Calculations on SnGe5Se5Te (P3m1) with TASK yield a theoretical VBM–CBM gap of 0.70 eV.
With DFT-HSE06, we obtain for Cu2Sc2Se2TeS (P1) (on the lattice of Cu2Al2Se2TeS) a theoretical VBM–CBM gap of 1.65 eV.
Calculations on Nb3TaAs2P2 (Cm) (+2.25% biaxial strain in the (001) plane) with r2SCAN+rVV10 yield a theoretical VBM–CBM gap of 0.00 eV.
Calculations on C7H6ClNO2 (P-1) (at 4.5 GPa) with DFT-r2SCAN yield a theoretical VBM–CBM gap of 3.56 eV.
Calculations on Rh4MnNb5 (P4/mmm) with r2SCAN+rVV10 yield a theoretical VBM–CBM gap of 0.00 eV.
With DFT-PBEsol, we obtain for CdGeO3 (R-3c) a theoretical VBM–CBM gap of 1.08 eV.
Calculations on SnNi2Sr2Si3 (Cm) (+0.75% uniaxial strain along [100]) with HISS yield a theoretical VBM–CBM gap of 0.00 eV.
Calculations on Ta5Sb (Cmmm) (at 0.5 GPa) with DFT-PBEsol yield a theoretical VBM–CBM gap of 0.00 eV.
With DFT-r2SCAN, we obtain for In3AgHf4 (I4/mmm) (+3% biaxial strain in the (100) plane) a theoretical VBM–CBM gap of 0.00 eV.
With DFT-HSE06, we obtain for Hg4Cd3S3Se4 (R3m) a theoretical VBM–CBM gap of 0.00 eV.
In the lab, NbAs (I41md) shows a band gap of 0 eV (metallic, no gap). With PBEsol+DMFT, we obtain for niobium arsenide (Pnma) a theoretical VBM–CBM gap of 0.00 eV.
With HISS, we obtain for Al9In3N2 (P-3m1) (on the lattice of Sc9In3N2) a theoretical VBM–CBM gap of 0.00 eV.